Calculated properties

compound & symmetry & system & measured & theory & remark & result \\
\hline
AlB$_3$As$_4$ & R3m & - & - & PET-MAD-S 1.6 (machine-learned potential) & - & volume 15.8 Å³ per atom \\
lanthanum platinum germanide La$_8$PtGe$_5$ & I$\bar{4}$ & - & - & DFT-PBEsol & - & calculated gap between filled and empty levels 0.000 eV \\
Ba-Sn compound Ba$_3$Sn$_2$ & P4$_3$2$_1$2 & - & - & HSEsol & - & calculated band gap 0.78 eV \\
Au-Ag-Zn compound Au$_5$Ag$_4$Zn$_4$ & I4/m & - & - & DFT-PBEsol & - & density of states within about 0.4 eV of the Fermi level 0.284 states/eV per atom; shear modulus (Hill average) 26.05 GPa; Young's modulus (Hill average) 73.49 GPa; elastic constant C11 157.7 GPa; elastic constant C12 123.7 GPa; elastic constant C13 127.2 GPa \\
perovskite EuLiH$_3$ & - & Na$_{Li}$, 1/7 substitution & - & DFT (r2SCAN) & - & density of states within about 0.4 eV of the Fermi level 0.868 states/eV per atom; spin polarisation near the Fermi level 99.97 %; net spin moment of the cell 49 μB; largest spin moment on one atom 6.855 μB \\
yttrium aluminum nitride YAl$_3$N$_4$ & Pm$\bar{3}$m & - & - & PET-OMat-S (machine-learned potential) & doubtful: the cell and its end members may not have kept one structure & energy of mixing from YN and AlN in the Fm-3m structure 441.1 meV/atom \\
Ba2GeTe5 & Cm & neutral Ge vacancy, 32-atom cell, from the pure elements & - & DFT-PBEsol & - & defect formation energy 0.62 eV \\
lutetium aluminum gallium carbide Lu$_4$Al$_3$GaC$_4$ & Cm & - & - & PET-MAD-S 1.6 (machine-learned potential) & - & bulk modulus 105 GPa \\
zirconium molybdenum germanide Zr$_2$MoGe$_6$ & C222 & - & - & PET-OMAD-S (machine-learned potential) & - & lowest optical phonon at the zone centre (negative if imaginary) 94.21 cm⁻¹ \\
LiMnF4 & P21/c & (010) surface, 9.3 Å film & - & DFT (r2SCAN) & - & largest spin moment on one atom 3.433 μB \\
cubic antiperovskite SnSr$_3$O & - & Ca$_{Sr}$, 1/24 substitution & - & PET-MAD-S 1.6+D3(BJ) (machine-learned potential) & - & substitution energy -0.02 eV \\
ε-titanium monoxide & - & Ta$_{Ti}$ (6-fold site), 1/18 substitution & - & SevenNet-l3i5 (machine-learned potential) & - & substitution energy 1.59 eV \\
hafnium niobium carbide Hf$_2$NbC$_3$ & P$\bar{3}$m1 & Zr$_{Nb}$, 1/4 substitution & - & DFT (r2SCAN) & - & density of states within about 0.4 eV of the Fermi level 0.210 states/eV per atom \\
MgV2Cl6 & C2/m & neutral Cl vacancy (next to 2 Mg and 1 V), 27-atom cell & - & r²SCAN+D3(BJ) & not the ground state & mean outward shift of the defect site's first shell of neighbours -0.025 Å; largest shift of a host atom 0.142 Å \\
Al$_6$P$_2$AsSb$_3$ & P3m1 & - & - & HISS & - & calculated widest gap near the Fermi level 1.218 eV; calculated gap between filled and empty levels 1.218 eV \\
Nb5Si3 & P63/mcm & Ge substituting for Si, 1 in 12 & - & SG4 & doubtful: the cells may differ in a second way, such as a distortion that only some of them made, so their differences needn't come from the stated change & density of states within about 0.4 eV of the Fermi level 0.646 states/eV per atom \\
cubic perovskite strontium ferrate(IV) & - & - & bulk modulus 146 GPa & hybrid DFT (HSE06) & - & bulk modulus 168 GPa \\
Sc-Pt-Al compound ScPt$_6$Al & P4/mmm & Pt$_{Al}^{×}$, 32-site supercell & - & hybrid DFT (HSE06) & - & density of states within about 0.4 eV of the Fermi level 0.604 states/eV per atom \\
Mg-Sn compound MgSn$_3$ & I4/mmm & Va$_{Mg}^{×}$, 32-site supercell & - & DFT (r2SCAN) & - & density of states within about 0.4 eV of the Fermi level 0.490 states/eV per atom \\
RbCuCl$_3$ (rubidium copper trichloride) & I4/mmm & (1 0 0) face, 10.2 Å thick layer & - & DFT (r2SCAN) & - & surface energy 0.21 J/m² \\
tantalum aluminum carbide Ta$_3$Al$_2$C & P4$_1$32 & (0 0 1) face, 8.8 Å thick layer & - & MS1 & doubtful: it includes the strain energy of another functional's geometry & surface energy 2.92 J/m² \\
alpha-NiMoO4 & C2/m & Cr substituting for Ni (site 2 of 2), 1 in 4 & - & DFT (r2SCAN) & - & lattice constant a 9.503 Å; lattice constant b 8.698 Å; lattice constant c 7.697 Å; mean distance from the doped site to its 6 nearest neighbours 1.979 Å; change in volume per atom -0.399 % \\
indium telluride In$_2$Te & P$\bar{3}$m1 & - & - & SevenNet-l3i5 (machine-learned potential) & doubtful: it relaxed to a cell whose proportions differ from the given one's by over 8% & volume 33.2 Å³ per atom \\
RuAl3 & P42/mnm & - & - & DFT (r2SCAN) & - & volume 17.2 Å³ per atom \\